Calculated properties

ordered GaSb0.5As0.5 (space group P4mm), freestanding sheet, layer count 1; PBE+D3(BJ) (remark: doubtful); work function: 4.7 eV
Ti4C3N (space group Pm-3m), neutral N on the C site (N(C)), 32-atom cell, μi = μi(pure element); r²SCAN; formation energy: -1.9 eV
Ge5Si2C3 (space group R3m), (11-20) surface, t_film = 3.5 Å; PET-OMat-S (machine-learned potential); surface energy: 0.5 J/m²
4Hc-tantalum(IV) selenide; rev-vdW-DF2 (remark: doubtful); density of states within about 0.4 eV of the Fermi level: 0.655 states/eV per atom
GeSb2SeTe3 (space group Cm), freestanding sheet, number of layers: 2; rev-vdW-DF2; mean distance to the nearest neighbour: 2.915 Å; height between the outermost atoms: 24.70 Å; mean spacing of the layers: 13.71 Å
cobalt nickel silicide (CoNiSi4) (space group C2/m), (100) surface, t_film = 6.2 Å; optB88-vdW (remark: doubtful: it includes the strain energy of another functional's geometry); surface energy: 1.4 J/m²
WSSe (space group P-3m1), freestanding sheet, layer count 1; rev-vdW-DF2 (remark: doubtful); ionization energy: 6.0 eV
α-zirconium (space group P6_3/mmc), (11-20) surface, t_film = 8.0 Å; r²SCAN; mean distance to the nearest neighbour: 3.041 Å; distance between the film's outermost nuclei: 6.187 Å; shortest distance between two atoms: 3.027 Å
LaNi2SnSi (space group I4mm); PBEsol; density of states within about 0.4 eV of the Fermi level: 0.750 states/eV per atom
Ga3PAs2 (space group Imm2), (100) surface, 3.9 Å film; HSE06@PBE; ionization energy: 5.7 eV
Sb2SeTe2 (space group R3m), freestanding sheet, number of layers: 2; LDA; calculated band gap: 0.3 eV; vs observed: bulk Sb2SeTe2 (R-3m): band gap = 0.34 eV (296 K, optical transmission)
ordered PbTe0.75Se0.25, freestanding sheet; r²SCAN (remark: doubtful: it includes the strain energy of another functional's geometry); formation energy: -0.4 eV per atom
1T-hafnium(IV) sulfide; PBE+D3(BJ); formation energy: -1.7 eV per atom
BiSb3Te6 (space group Cm), sheet, 2 layers; PBE+D3(BJ); ionization energy: 4.7 eV
C2Si (space group P3m1), (11-20) surface, t_film = 8.8 Å; Tersoff (force field); surface energy: 1.3 J/m²
Cu2SnS3 (space group Cc), (010) surface, 17.5 Å film; RPBE (remark: doubtful: the gap is so narrow that the bands may be crossed or inverted); calculated band gap: 0.1 eV